First-principles data

According to PBEsol, NiAgGe2 (P21/m) has a mass density of 8.382 g cm⁻³, an average nearest-neighbour interatomic distance of 2.480 Å, a lattice parameter a of 6.151 Å, a b lattice parameter of 2.949 Å, a c-axis length of 6.925 Å and a lattice parameter β (conventional cell) of 100.4 °. According to r2SCAN, rhombohedral W₇Rh₆ (No. 166) has a mass density of 16.12 g cm⁻³, an average nearest-neighbour interatomic distance of 2.569 Å, a lattice parameter a of 5.045 Å, a c-axis length of 26.70 Å and an average distance from the W site to its first coordination shell of 2.892 Å. At the PBEsol level, orthorhombic MnNi (No. 65) (remark: doubtful) shows a mass density of 8.505 g cm⁻³, an average nearest-neighbour interatomic distance of 2.459 Å, a lattice parameter a of 3.591 Å, a b lattice parameter of 10.75 Å, a c-axis length of 3.449 Å and a mean distance between the nickel site and the 12 closest atoms of 2.504 Å. According to r2SCAN+rVV10, V2MoSe4Te2 (P-6m2) has a mass density of 6.180 g cm⁻³, an average nearest-neighbour interatomic distance of 2.579 Å, a lattice parameter a of 3.412 Å, a c-axis length of 20.50 Å and a mean distance between the vanadium site and the 6 closest atoms of 2.516 Å. At the r2SCAN+D3(BJ) level, rhombohedral VSeS (No. 166) (remark: doubtful: a missing or small moment may come from starting with too little spin, or none) shows a mass density of 4.825 g cm⁻³, an average nearest-neighbour interatomic distance of 2.403 Å, a lattice parameter a of 3.246 Å, a c-axis length of 36.65 Å and a mean distance between the vanadium site and the 6 closest atoms of 2.403 Å. According to PBEsol, triclinic CsRbSb₂O₅ (No. 1) has a mass density of 4.902 g cm⁻³, an average nearest-neighbour interatomic distance of 2.159 Å, a lattice parameter a of 5.560 Å, a b lattice parameter of 6.257 Å, a c-axis length of 6.488 Å and a mean distance between the antimony site and the 5 closest atoms of 2.131 Å. At the PBEsol level, tetragonal Sc₅Co₄In (No. 123) shows a mass density of 5.968 g cm⁻³, an average nearest-neighbour interatomic distance of 2.705 Å, a lattice parameter a of 3.102 Å, a c-axis length of 16.64 Å and a mean distance between the indium site and the 12 closest atoms of 3.103 Å. According to r2SCAN, tetragonal NiFe (No. 131) (Pmmm initial structure) has a mass density of 8.498 g cm⁻³, an average nearest-neighbour interatomic distance of 2.495 Å, a lattice parameter a of 3.529 Å, a c-axis length of 7.189 Å and a shortest interatomic distance involving Ni of 2.495 Å. Measurements on NiFe (tetrataenite, P4/mmm) find a density of 8.275 g/cm³ (calculated from cell). At the PBEsol level, orthorhombic Ti₃TaCo₄Ga₄ (No. 25) shows a mass density of 8.690 g cm⁻³, an average nearest-neighbour interatomic distance of 2.599 Å, a lattice parameter a of 3.640 Å, a b lattice parameter of 3.729 Å, a c-axis length of 11.81 Å and a mean distance between the gallium site and the 12 closest atoms of 2.670 Å. According to PBEsol, tetragonal CoVAl (No. 107) has a mass density of 6.246 g cm⁻³, an average nearest-neighbour interatomic distance of 2.450 Å, a lattice parameter a of 2.745 Å, a c-axis length of 9.655 Å and a mean distance between the vanadium site and the 14 closest atoms of 2.697 Å. At the r2SCAN level, hexagonal LuZr₈ (No. 191) shows a mass density of 7.089 g cm⁻³, an average nearest-neighbour interatomic distance of 2.953 Å, a lattice parameter a of 8.759 Å, a c-axis length of 3.190 Å and a mean distance between the lutetium site and the 14 closest atoms of 3.339 Å. According to HSE06+D3, orthorhombic C₂F₃N (No. 36) (external pressure of 3 GPa) has a mass density of 2.170 g cm⁻³, an average nearest-neighbour interatomic distance of 1.269 Å and an average distance from the F site to its first coordination shell of 1.330 Å. According to r2SCAN, hexagonal Cu₂SnBi (No. 187) has a mass density of 9.395 g cm⁻³ and an average nearest-neighbour interatomic distance of 2.627 Å. At the r2SCAN level, cubic NiPt₃Si₈ (No. 221) (-1.2% equibiaxial strain in (110)) shows a mass density of 7.923 g cm⁻³, an average nearest-neighbour interatomic distance of 2.396 Å, a shortest Ni–X distance (X in the first shell) of 2.366 Å, a maximum first-shell Ni–neighbour separation r_max of 2.374 Å and an ε_⊥ (normal to the (110) plane) of 1.833 %. According to r2SCAN, tetragonal Rh₃Ag₂Cu₂ (No. 107) has a mass density of 10.91 g cm⁻³, an average nearest-neighbour interatomic distance of 2.635 Å, a lattice parameter a of 2.731 Å, a c-axis length of 26.59 Å and a mean distance between the rhodium site and the 12 closest atoms of 2.707 Å. At the HSE06 level, triclinic Be₂GeSiAs₄ (No. 1) shows a mass density of 4.509 g cm⁻³, an average nearest-neighbour interatomic distance of 2.273 Å, a lattice parameter a of 6.561 Å, a b lattice parameter of 6.562 Å and a c-axis length of 7.587 Å. According to r2SCAN, orthorhombic Pd₅SnAs₂ (No. 71) has a mass density of 9.800 g cm⁻³, an average nearest-neighbour interatomic distance of 2.518 Å, a lattice parameter a of 3.860 Å, a b lattice parameter of 5.825 Å, a c-axis length of 12.07 Å and an average distance from the Pd site to its first coordination shell of 2.810 Å. At the PBEsol level, tetragonal Sr₂NiO₂Cl₂ (No. 139) (ferromagnetic (110) planes stacked antiferromagnetically) shows a mass density of 4.710 g cm⁻³ and an average nearest-neighbour interatomic distance of 2.403 Å. According to HSE06+D3, tetragonal carbon diselenide (No. 136) (at a pressure of 0.5 GPa, P41212 starting geometry) has a mass density of 2.995 g cm⁻³, an average nearest-neighbour interatomic distance of 1.686 Å and a shortest interatomic distance involving C of 1.686 Å. According to r2SCAN, Li2LaSbTe3S (Pm) has a mass density of 4.977 g cm⁻³, an average nearest-neighbour interatomic distance of 2.781 Å, a lattice parameter a of 7.541 Å, a b lattice parameter of 4.298 Å, a c-axis length of 7.674 Å and a lattice parameter β (conventional cell) of 112.4 °. At the PBEsol level, tetragonal HfCo₂Sn (No. 123) shows a mass density of 11.56 g cm⁻³ and an average nearest-neighbour interatomic distance of 2.679 Å. As measured, HfCo2Sn (AlCu2Mn type, Fm-3m) has a density of 11.56 g/cm³ (X-ray density). According to r2SCAN, tetragonal La₂NiIn₄Ge₂ (No. 139) has a mass density of 7.301 g cm⁻³, an average nearest-neighbour interatomic distance of 2.861 Å, a lattice parameter a of 4.509 Å, a c-axis length of 21.05 Å and a mean distance between the indium site and the 11 closest atoms of 3.075 Å. According to r2SCAN, cubic Ag₁₂In₃Bi (No. 229) (-1.2% strain applied along the [001] axis) has a mass density of 10.13 g cm⁻³, an average nearest-neighbour interatomic distance of 2.939 Å, a shortest In–X distance (X in the first shell) of 2.929 Å, a maximum first-shell In–neighbour separation r_max of 3.010 Å and an average strain perpendicular to the loading direction of 0.597 %. At the r2SCAN level, Au2ZnSiS4 (Pc) shows a mass density of 5.753 g cm⁻³, an average nearest-neighbour interatomic distance of 2.207 Å, a lattice parameter a of 6.340 Å, a b lattice parameter of 6.527 Å, a c-axis length of 10.60 Å and a lattice parameter β (conventional cell) of 125.9 °. At the r2SCAN level, Cd2Zn3Se3Te2 (R3m) shows a mass density of 5.517 g cm⁻³, an average nearest-neighbour interatomic distance of 2.570 Å, a lattice parameter a of 4.254 Å, a c-axis length of 52.61 Å and a mean distance between the cadmium site and the 4 closest atoms of 2.684 Å. At the HSE06 level, orthorhombic ScNaSnS₄ (No. 74) shows a mass density of 3.195 g cm⁻³, an average nearest-neighbour interatomic distance of 2.576 Å, a lattice parameter a of 7.696 Å, a b lattice parameter of 7.741 Å, a c-axis length of 10.99 Å and a mean distance between the sodium site and the 4 closest atoms of 2.626 Å. According to PBEsol, KIBr (Cm) has a mass density of 3.335 g cm⁻³, an average nearest-neighbour interatomic distance of 3.028 Å, a lattice parameter a of 19.22 Å, a b lattice parameter of 6.315 Å, a c-axis length of 9.078 Å and a lattice parameter β (conventional cell) of 117.3 °. At the HSE06 level, Rb2Ge2Se5 (P21/c) shows a mass density of 3.597 g cm⁻³, an average nearest-neighbour interatomic distance of 2.571 Å, a lattice parameter a of 10.35 Å, a b lattice parameter of 10.33 Å, a c-axis length of 24.62 Å and a lattice parameter β (conventional cell) of 93.90 °. In experiments on Rb2Ge2Se5 (phase not stated), the density is 4.04 g/cm³ (calculated from X-ray cell). At the r2SCAN level, cubic LiHfPd₂ (No. 225) shows a mass density of 10.35 g cm⁻³, an average nearest-neighbour interatomic distance of 2.748 Å, a lattice parameter a of 6.346 Å and a mean distance between the lithium site and the 8 closest atoms of 2.748 Å. According to r2SCAN, orthorhombic AlNbRu₂Co₂ (No. 44) has a mass density of 9.007 g cm⁻³, an average nearest-neighbour interatomic distance of 2.495 Å, a lattice parameter a of 4.736 Å, a b lattice parameter of 4.999 Å, a c-axis length of 6.850 Å and a mean distance between the aluminum site and the 16 closest atoms of 2.880 Å. At the r2SCAN level, hexagonal SrCo₂Al₉ (No. 191) shows a mass density of 3.586 g cm⁻³, an average nearest-neighbour interatomic distance of 2.498 Å, a lattice parameter a of 7.845 Å, a c-axis length of 3.896 Å and a mean distance between the cobalt site and the 9 closest atoms of 2.437 Å. As measured, it has a density of 3.49 g/cm³ (single crystal, measured density) and a = 7.899, c = 3.916 Å (powder XRD). At the r2SCAN+rVV10 level, ZrSn3Se6Te2 (P3m1) shows a mass density of 5.857 g cm⁻³, an average nearest-neighbour interatomic distance of 2.757 Å, a lattice parameter a of 3.880 Å, a c-axis length of 25.58 Å and a mean distance between the tin site and the 6 closest atoms of 2.791 Å.